Computed values

[r²SCAN] Hf₂CoAl₃ (space group P6₃/mmc): mean density of states in a window of roughly ±0.4 eV centred on E_F = 0.600 states/eV per atom, electron spin polarization in an energy window around E_F = 18.57 %, largest on-site spin moment = 1.187 μ_B
[r²SCAN] CaGa₂Al₂ (space group P4/nmm), (100)-oriented surface, thickness t = 4.3 Å (remark: doubtful): mean density of states in a window of roughly ±0.2 eV centred on E_F = 0.349 states/eV per atom
[r²SCAN] Mg₂HfZr₃In₂ (space group Fmmm): formation energy from the elements = -0.2 eV atom⁻¹
[PBEsol] MnGaGe (space group P4/nmm): length of lattice vector a = 3.878 angstrom, c = 5.754 angstrom; vs experiment: a = 3.963, c = 5.895 Å (Cu2Sb type)
[PET-OMat-S (machine-learned potential)] Fe₄Rh₅Zn (space group P4/mmm): incompressibility = 182 GPa
[r²SCAN] MnPt₅Ni₆ (space group Cmmm), (010)-oriented surface, thickness t = 5.6 Å: total magnetic moment per atom = 1.0 Bohr magnetons per atom
[r²SCAN] TiNb3CN3 (space group R3m), (11-20) surface, 4.6 Å film: E_vac − E_F = 3.8 eV
[r²SCAN+D4] KNa₂BO₃ (space group Pmmn), silver dopant on a sodium site (Ag_Na), 1 of 8 replaced: energy of substitution = 3.0 eV
[r²SCAN+D3(BJ)] Y₄CS₃ (space group I4/mmm), (100)-oriented surface, thickness t = 5.4 Å: mean density of states in a window of roughly ±0.2 eV centred on E_F = 0.374 states/eV per atom
[LDA] Hf2NiAsP (space group P63/mmc), (10-10) surface, 9.8 Å film: mean density of states in a window of roughly ±0.2 eV centred on E_F = 0.441 states/eV per atom
[PBEsol+DMFT] wüstite (FeO): largest lasting magnetic moment of any d shell in the paramagnetic regime = 3.846 μ_B, maximum instantaneous local moment of a d shell = 3.866 μ_B
[rVV10] HfNbPtS₆ (space group P3m1), neutral lithium at an interstitial site (Liᵢ), vs. pure elements, 36 atoms/cell: formation energy E_f = -1.9 eV
[r²SCAN] NbAu₂ (space group P6/mmm): length of lattice vector a = 4.661 angstrom, c = 2.743 angstrom; vs experiment: a = 4.61, c = 2.72 Å (diffraction)
[MS-B86bl] Sc₅SiS₄ (space group I4/m), (110)-oriented surface, thickness t = 17.5 Å: E_vac − E_F = 2.4 eV
[PBEsol+DMFT] MnNb₂S₄Se₂ (space group P3m1), hafnium dopant on a niobium site (Hf_Nb) (site 2 of 2), 1 of 8 replaced (remark: not the ground state): largest lasting magnetic moment of any d shell in the paramagnetic regime = 2.920 μ_B, maximum instantaneous local moment of a d shell = 3.217 μ_B
[HSE06] monoclinic La₂SiO₅, calcium dopant on a lanthanum site (Ca_La) (8-fold site), 1 of 8 replaced: energy of substitution = 4.4 eV
[PBEsol+DMFT] KV₃Sb₅ (space group P6/mmm): largest lasting magnetic moment of any d shell in the paramagnetic regime = 0.341 μ_B, maximum instantaneous local moment of a d shell = 1.911 μ_B
[optB88-vdW] Pt₂In₃, film with its surfaces parallel to the (0001) planes, around 11 Å in thickness (remark: doubtful): E_vac − E_F = 4.4 eV
[HISS+SOC] CaLaAuZn (space group F-43m), (110) surface, 5.2 Å film (remark: doubtful: it includes the strain energy of another functional's geometry): surface energy = 0.8 J/m²
[SOGGA] MgNi₃ (space group P6₃/mmc), (0001)-oriented surface, thickness t = 6.2 Å (remark: doubtful: it includes the strain energy of another functional's geometry): surface energy = 1.9 J/m²
[HSE06] Mn₂CoSn (space group F4̄3m), iron dopant on a tin site (Fe_Sn), 25% Fe substitution (remark: doubtful: the run may have ended in a false, metastable or unconverged electronic or spin state): mean density of states in a window of roughly ±0.4 eV centred on E_F = 0.255 states/eV per atom, electron spin polarization in an energy window around E_F = -22.75 %, total magnetization of the cell = 45.97 μ_B, largest on-site spin moment = 4.694 μ_B
[MACE-MPA-0 (machine-learned potential)] NiCu₃ (space group I4/mmm), neutral hydrogen at an interstitial site (Hᵢ), supercell size: 32 atoms, chemical potential limit: Cu-rich: formation energy E_f = -0.1 eV
[r²SCAN+rVV10] K₂MgCoH₆ (space group P3̄): mean density of states in a window of roughly ±0.4 eV centred on E_F = 0.276 states/eV per atom
[HISS] orthorhombic BeSiN₂, molybdenum dopant on a silicon site (Mo_Si), 1 of 8 replaced: calculated largest gap near E_F = 3.541 eV, calculated energy gap between occupied and unoccupied states = 3.541 eV, total magnetization of the cell = 2 μ_B
[PBEsol] Si9C (space group I-4), neutral Si vacancy (site 1 of 3), 30-atom cell: calculated energy gap between occupied and unoccupied states = 0.000 eV
[PET-OMat-S (machine-learned potential)] WIr (space group P4/mmm), (110)-oriented surface, thickness t = 5.8 Å: surface energy = 3.3 J/m²
[PBEsol] Cs₂SnBrI₃ (space group Immm), (100)-oriented surface, thickness t = 11.5 Å: ionization energy = 4.6 eV
[r²SCAN] V₄Au₂CN (space group P3̄m1): formation energy from the elements = -0.6 eV atom⁻¹
[r²SCAN] Ga4Al3AsSb6 (space group P1), neutral Ga vacancy (site 3 of 4), 42-atom cell: average nearest-neighbor outward relaxation at the defect site = -0.251 angstrom, largest host-atom relaxation distance = 0.258 angstrom
[SCAN+rVV10] Rb₂LiFeF₆ (space group Fm3̄m): largest on-site spin moment = 4.262 μ_B
[r²SCAN] Hf3Ta2NbC6 (space group P-3m1), neutral Ta-on-Hf antisite (site 2 of 2), 36-atom cell: average nearest-neighbor outward relaxation at the defect site = -0.030 angstrom, largest host-atom relaxation distance = 0.032 angstrom
[PBEsol] La₃SbO₃ (space group P1̄), germanium dopant on an antimony site (Ge_Sb), 1 of 4 replaced (remark: doubtful): energy of substitution = 1.3 eV